DFT results

Calculations on Zn2SiO4-V (space group Imma) with r²SCAN yield an average volume per atom of 9.9 Å^3/atom. Measurements on it find a volume of 9.90 Å³/atom (diffraction). With GGA-PBEsol, we obtain for tetragonal ordered LiCl$_{0.5}$I$_{0.25}$Br$_{0.25}$ (space group I-4) an average volume per atom of 24.2 Å^3/atom.